First-principles data

Task: estimate the vdW-DF2 result for CrIrS (Cmcm).
Answer: N(E) within ~0.2 eV of E<sub>F</sub> 0.599 states/eV per atom

Task: estimate the r2SCAN result for Bi<sub>2</sub>MgO<sub>4</sub> (C2/m) (remark: without LO-TO splitting).
Answer: highest optical phonon frequency at Γ 535 1/cm

Task: estimate the PET-OMat-S (machine-learned potential) result for AgCuSb (P4/nmm) (remark: without LO-TO splitting).
Answer: highest optical phonon frequency at Γ 176 1/cm

Q: What does PBEsol give for NiZn<sub>5</sub>O<sub>6</sub> (C2/m)?
A: The lowest ω<sub>opt</sub>(Γ) (< 0 if imaginary) is 133.8 1/cm.

Q: What does LDA give for GaCd<sub>2</sub>KSe<sub>4</sub> (I-4) (remark: doubtful: it includes the strain energy of another functional's geometry)?
A: The E<sub>f</sub> is -0.6 eV/atom.

Q: What does PET-OMAD-S (machine-learned potential) give for Li2MgSnSe3S (P1)?
A: The B<sub>0</sub> is 33 GPa.

Task: estimate the HSE06+D3(BJ) result for dichlorodifluoromethane (CCl<sub>2</sub>F<sub>2</sub>) (Fdd2) (under 1.5 GPa) (remark: without LO-TO splitting).
Answer: highest optical phonon frequency at Γ 1176 1/cm

Q: What does HSE06 give for RhSn2 (Fm-3m)?
A: The lowest ω<sub>opt</sub>(Γ) (< 0 if imaginary) is 143.6 1/cm.

Task: estimate the LDA result for ZrHf<sub>3</sub>Se<sub>8</sub> (P-3m1) (under 1 GPa).
Answer: computed bandgap energy 0.2 eV

Task: estimate the optB88-vdW result for AlIr<sub>2</sub>TiY (I-4m2).
Answer: N(E) within ~0.2 eV of E<sub>F</sub> 0.768 states/eV per atom

Q: What does HSE06 give for K2AgAuH6 (I4/mmm)?
A: The highest Gamma-point phonon wavenumber of the calculated cell is 1983 1/cm and the ΔE<sub>mix</sub> vs. I4/mmm KAuH<sub>3</sub> and I4/mmm KAgH<sub>3</sub> is -39.92 meV/atom.

Task: estimate the PBEsol+D3(BJ) result for SnInTlZnP<sub>4</sub> (I-4).
Answer: mean atomic volume 23 Å³ per atom

Task: estimate the rVV10 result for SnGe<sub>3</sub>O<sub>6</sub> (R3) (under 1 GPa) (remark: without LO-TO splitting).
Answer: highest optical phonon frequency at Γ 606 1/cm

Task: estimate the r²SCAN+rVV10 result for LuY<sub>2</sub>La<sub>3</sub>Sb<sub>3</sub>P<sub>3</sub> (Cm).
Answer: E<sub>f</sub> -1.6 eV/atom

Q: What does MACE-MPA-0 (machine-learned potential) give for GaCu<sub>2</sub>Zr (P6<sub>3</sub>/mmc)?
A: The G<sub>H</sub> is 53.44 GPa, the Young's modulus (Voigt–Reuss–Hill average) is 141.1 GPa, the elastic stiffness c11 is 199.3 GPa, the elastic stiffness c12 is 117.0 GPa, the elastic stiffness c13 is 78.20 GPa and the elastic stiffness c33 is 230.2 GPa.

Q: What does r2SCAN give for Ga<sub>4</sub>InAs<sub>2</sub>Sb<sub>3</sub> (Imm2) ((001) in-plane biaxial strain of +1%)?
A: The mean atomic volume is 28 Å³ per atom.

Task: estimate the PBEsol result for Au<sub>3</sub>W (Pmmm).
Answer: N(E) within ~0.2 eV of E<sub>F</sub> 0.573 states/eV per atom, mean Fermi velocity ⟨v<sub>F</sub>⟩ 4.665 10⁵ m/s, Drude plasma energy ħω_p averaged over directions 5.186 eV and bulk resistivity × MFP, directional mean 11.05 10⁻¹⁶ Ω m²

Q: What does optB88-vdW give for Zn<sub>5</sub>MgS<sub>2</sub>Se<sub>2</sub>Te<sub>2</sub> (C2) (remark: doubtful: it includes the strain energy of another functional's geometry)?
A: The ΔE<sub>mix</sub> vs. Imm2 Mg<sub>3</sub>SSeTe and Imm2 Zn<sub>3</sub>SSeTe is -9.633 meV/atom.

Task: estimate the r2SCAN result for Ga<sub>3</sub>V<sub>2</sub>Ti (Cmmm).
Answer: E<sub>f</sub> -0.4 eV/atom

Task: estimate the PBEsol result for In4BiN3 (P-43m).
Answer: mean atomic volume 20 Å³ per atom

Q: What does PBE0-1/3 give for Ga<sub>2</sub>PAs (P3m1) (sheared by +3.38% between the [11-20] and [1-100] axes)?
A: The computed bandgap energy is 2.6 eV.
When unstrained GaP0.5As0.5 (alloy, F-43m) is measured, the band gap is 2.05 eV.

Task: estimate the r2SCAN result for Ra<sub>2</sub>SeF<sub>2</sub> (I4/mmm).
Answer: lattice constant a 4.322 Å, cell length c 14.26 Å, volumetric mass density 7.092 g/cm^3 and average nearest-neighbor distance 2.893 Å

Q: What does r2SCAN give for Ca2AlAsO6 (Fm-3m) (on the lattice of Sr2AlAsO6)?
A: The static relative permittivity is 47.

Task: estimate the optB88-vdW result for Ni<sub>3</sub>Se<sub>4</sub>O<sub>2</sub> (R3) (remark: doubtful: it includes the strain energy of another functional's geometry).
Answer: ΔE<sub>mix</sub> vs. P-3m1 NiO<sub>2</sub> and P-3m1 NiSe<sub>2</sub> 188.1 meV/atom

Task: estimate the PBEsol result for Zr<sub>3</sub>MgN (Pm-3m).
Answer: N(E) within ~0.2 eV of E<sub>F</sub> 0.472 states/eV per atom, G<sub>H</sub> 74.85 GPa, Young's modulus (Voigt–Reuss–Hill average) 189.7 GPa, elastic stiffness c11 241.6 GPa, elastic stiffness c12 83.21 GPa and elastic stiffness c44 72.10 GPa

Task: estimate the PET-OMAD-S (machine-learned potential) result for SnCdCu<sub>2</sub>S<sub>2</sub>Se<sub>2</sub> (C2) ((001) in-plane biaxial strain of +0.75%).
Answer: lowest ω<sub>opt</sub>(Γ) (< 0 if imaginary) 51.39 1/cm

Q: What does r²SCAN+rVV10 give for VCaB<sub>4</sub> (P6/mmm)?
A: The E<sub>f</sub> is -0.5 eV/atom.

Task: estimate the MACE-MPA-0 (machine-learned potential) result for Ga<sub>3</sub>TiPt<sub>4</sub>Ge<sub>4</sub> (P-43m).
Answer: E<sub>f</sub> -0.5 eV/atom

Q: What does PBEsol give for Te (R-3) (at 0.5 GPa)?
A: The mean atomic volume is 32 Å³ per atom.
As measured, Te (P3121) at ambient pressure has a volume of 33.99 Å³/atom (diffraction).

Q: What does HSE06 give for yttrium tantalate (YTaO<sub>4</sub>) (I-4m2) (same cell size and shape as ScTaO<sub>4</sub>)?
A: The average nearest-neighbor distance is 1.956 Å and the mean Y-site bond distance (CN = 6) is 2.160 Å.

Task: estimate the r2SCAN result for Sc4TiVPd6 (C2/m) (remark: doubtful).
Answer: lattice constant a 8.968 Å, lattice parameter b 6.709 Å, cell length c 7.156 Å, volumetric mass density 7.434 g/cm^3, average nearest-neighbor distance 2.734 Å and lattice parameter β (conventional cell) 107.9 °

Q: What does r2SCAN give for Mo<sub>2</sub>HfTi<sub>2</sub> (R-3m)?
A: The E<sub>f</sub> is -0.1 eV/atom.